Computed values

crystal; space group; case; method; remark; top zone-centre optical mode [cm-1]; expt.
Ba2TiMnO6; P4/mmm; -; PET-OMat-S (machine-learned potential); "not the ground state; without LO-TO splitting"; 571; -
cubic Mg₂Sn; -; -; GGA-PBE; without LO-TO splitting; 209; highest zone-centre phonon = 221 cm⁻¹ (antifluorite, ceramic, 300 K, Raman spectroscopy)
WTeSe; -; freestanding sheet, biaxial in-plane strain ε = +1.5%; PET-OMat-S (machine-learned potential); without LO-TO splitting; 271; -
In3GaP4; P-4m2; +1.6% biaxial strain in the (001) plane; MACE-MPA-0+D3(BJ) (machine-learned potential); without LO-TO splitting; 337; -
Cu₂InAlO₄; #164; -; r²SCAN; without LO-TO splitting; 762; -
CaMgH₄; #11; under biaxial strain of -2.25% in the (010) plane; PET-OMat-S (machine-learned potential); without LO-TO splitting; 1370; -
RuNiCuAl₃; #63; -; GGA-PBEsol; without LO-TO splitting; 405; -
Ti₃Co₃Ge₂Si; #174; -; PET-OMat-S (machine-learned potential); without LO-TO splitting; 405; -